Simulation summary

formula	space group	case	method	remark	atomic volume [Å3/atom]	experiment
scheelite-type hafnium germanate	-	-	AM05	-	10	volume = 10.34 Å³/atom (diffraction)
B2 RhAl	Pm-3m	-	B3LYP	-	14	-
wurtzite beryllia	P6₃mc, hexagonal	on the r2SCAN structure	AFQMC	in a supercell of 12 atoms, carried to the infinite crystal by the RPA	7	volume = 6.90 Å³/atom (diffraction)
Cs2CrO4	Pnma	-	r²SCAN0	-	21	volume = 20.71 Å³/atom (diffraction)
A15 V3Ir	Pm-3n	-	r²SCANh	-	13	volume = 13.70 Å³/atom (diffraction)
cubic Laves phase LaPt₂	-	-	rev-vdW-DF2	-	20	volume = 19.63 Å³/atom (diffraction)
ferrous iodide	P-3m1, trigonal	-	HSE06+D3	D3 may have made this false	30	-
nickel monoboride	Cmcm, orthorhombic	-	rev-vdW-DF2	-	8	volume = 8.02 Å³/atom (diffraction)
cobalt triphosphide skutterudite	-	-	rev-vdW-DF2	-	14	volume = 14.33 Å³/atom (diffraction)
Hf₃Si₂	P4/mbm, tetragonal	-	revTPSS	-	18	-
gold trichloride	P2₁/c, monoclinic	-	hybrid DFT (HSE06)	-	34	volume = 26.81 Å³/atom (diffraction)
PbFe12O19	P63/mmc	-	revPBE	-	11	volume = 10.44 Å³/atom (diffraction)
paratellurite (tellurium dioxide)	-	-	revPBE+D3	-	15	volume = 14.70 Å³/atom (diffraction)
hexagonal vanadium disilicide	-	-	BEEF-vdW	-	13	volume = 12.82 Å³/atom (diffraction)
K₃NaSn₃Se₈	P4/nbm, tetragonal	-	SCAN	-	31	-
Ni₂TiSn	Fm-3m, cubic	-	vdW-DF3-opt2	-	14	volume = 14.11 Å³/atom (diffraction)